Simulation summary

crystal; space group; case; experiment; method; remark; result
hexagonal MnNiGe; P63/mmc; -3% uniaxial strain along [1-100]; -; PBE; -; magnetization M 0.96 Bohr magnetons per atom
ordered Hg0.5Zn0.5Se0.25Te0.75; Pm; (001)-plane biaxial strain: +1%; -; PBE; -; "strain energy Es 1.213 meV/atom; mean in-plane stress σ∥ (positive = tensile) 0.749 GPa"
15R-ZnS; R3m; -2.4% uniaxial strain parallel to [11-20]; unstrained ZnS (β, zincblende, F-43m): band gap = 3.84 eV; PBE; -; calculated Eg^dir 2.111 eV
Al2NP; P-6m2; -; -; vdW-DF-cx; -; orientationally averaged effective hole mass (harmonic average) 1.269 m₀
Mn1 Ni2 Pd1; Pmmm; -; -; PBE; -; calculated energy gap 0.00 eV
Hf3NbO8; Amm2; +2.25% biaxial strain in the (001) plane; -; PBE; -; "first-shell O bond distance (max.) 2.111 Å; out-of-plane strain ε⊥ for the (001) orientation -0.963 %"
Mn1 S1; R-3m; -0.8% uniaxial strain parallel to [0001]; unstrained Mn1 S1 (α, Fm-3m): ordered moment = 5 μB (for Mn, low temperature, neutron diffraction); revPBE+U; -; largest local magnetic moment (spin contribution) 4.513 μ_B
C5 Ta1 V4; I4/mmm; -; -; PBEsol; -; formation energy from the elements -0.52 eV per atom
Li2AgPb; F-43m; -; volume = 18.61 Å³/atom (diffraction); PBEsol; -; V/N 18.3 Å³/atom
NbWSe2Te2; P-6m2; -1.5% uniaxial strain along [11-20]; -; LDA; -; calculated energy gap 0.00 eV
O4 Sc1 Ta1; Cmmm; ε_biax = -3% in the (100) plane, all other strains zero; -; PBEsol; -; "strain energy Es 39.53 meV/atom; mean in-plane stress σ∥ (positive = tensile) -18.79 GPa"
Al4 Hf1 Na1; Pm; -; -; PW91; -; density of states within about 0.2 eV of the Fermi energy 0.494 states/eV per atom
SrPbHf2O6; Pmm2; -3% biaxial strain in the (001) plane; -; PBE; -; V/N 14.1 Å³/atom
S1 Se5; P1; -1% uniaxial strain parallel to [001]; -; r2SCAN+D3(BJ); -; "strain energy Es 0.226 meV/atom; uniaxial stress (tension positive) -0.244 GPa"
Pt3 S4 Se2; P-3m1; (0001)-plane biaxial strain: +3%; -; rVV10; -; "unit-cell parameter a 3.796 Å; c-axis length 14.59 Å; density 7.947 g cm⁻³; average nearest-neighbor distance 2.501 Å; shortest center-to-vertex distance in the S coordination polyhedron 2.479 Å; first-shell S bond distance (max.) 2.492 Å"
ordered Cd0.25Zn0.75S0.5Te0.5; P-4m2; (001)-plane biaxial strain: +1.6%; -; PBE; -; effective mass of electrons 0.09 m₀
rutile-type CaBr2; P42/mnm; -; CaBr2 (Pnnm): volume = 32.74 Å³/atom (diffraction); PBE; -; V/N 34.5 Å³/atom
Sr2ZrPbO6; C2/m; -; -; PBE; -; calculated energy gap 2.05 eV
Ni1 Ti2; Fd-3m; -; volume = 14.94 Å³/atom (diffraction); PET-MAD-S 1.6 (machine-learned potential); -; V/N 14.8 Å³/atom
cubic HfO2; -; -; HfO2 (monoclinic, P21/c): formation enthalpy = -3.9547 eV/atom (298 K); PBE; doubtful: it includes the strain energy of another functional's geometry; formation energy from the elements -3.37 eV per atom
Pb2Si3; Cm; -; -; PBEsol; -; V/N 27.1 Å³/atom
ordered Sn0.1Ge0.9; Imm2; at 2 GPa; -; PBEsol; doubtful; density of states within about 0.2 eV of the Fermi energy 0.022 states/eV per atom
Al1 Li1 Lu4 Se8; F-43m; (110)-plane biaxial strain: -1.2%; -; PBE; -; orientationally averaged effective hole mass (harmonic average) 0.373 m₀
HfZr2TiSe8; Pmm2; -; -; MACE-MPA-0 (machine-learned potential); -; formation energy from the elements -0.95 eV per atom